SrBi2O6 (space group P-31m), at 7.5 GPa by HSE06 hybrid DFT → calculated band gap 3.07 eV; vs experiment: SrBi2O6 (P-31m) at ambient pressure: optical gap 1.93 eV (diffuse reflectance)
SrCo4P3 (space group P4/mmm) by MS-PBEl → calculated band gap 0.00 eV
TiNi₅ (space group F-43m) by HSE06 hybrid DFT → calculated band gap 0.00 eV
PtPd₂Al (space group Fmmm), under uniaxial strain of +2% in the [100] direction, other dimensions fixed by r2SCAN meta-GGA → calculated band gap 0.00 eV
Fe₃Sn₂ (space group R-3m), at 6 GPa by r2SCAN meta-GGA → calculated band gap 0.00 eV
Ti₆CuTeSe (space group P-6) by r2SCAN meta-GGA → calculated band gap 0.00 eV
Pb3MgHg2Te6 (space group Cmmm), at 8 GPa by vdW-DF3-opt1 → calculated band gap 0.00 eV
Pb₃Sn₂O₇ (space group R-3c) by HSE06 hybrid DFT → calculated band gap 3.37 eV
TiFe₆Ge₄Si₂ (space group P6/mmm), uniaxial strain ε = -1.5% along [1-100] by HSEsol → calculated band gap 0.00 eV
SrH₂S₂ (space group P-3m1) by HSE06 hybrid DFT → calculated band gap 4.57 eV
Cr₃Pt₄Cu (space group P4/mmm) by MVS (remark: not the ground state) → calculated band gap 0.00 eV
cytosine monohydrate (C₄H₇N₃O₂) by HSE06+D3 → calculated band gap 4.62 eV
In3Ga2As5 (space group C2) by SCAN (remark: doubtful: the gap is so narrow that the bands may be crossed or inverted) → calculated band gap 0.12 eV
gamma-TaNO, sheared by +2.25% between the [100] and [010] axes by M06-HF (remark: doubtful: the k-points may have missed a band edge, or a crossing of bands) → calculated band gap 8.94 eV; vs experiment: unstrained TaNO (C2/m): optical gap 2.15 eV (roughly, at an unstated temperature)
spinel MgCo₂O₄ by HSEsol → calculated band gap 3.97 eV
Al5As4Sb (space group Imm2), +3.6% biaxial strain in the (001) plane by vdW-DF-cx → calculated band gap 1.03 eV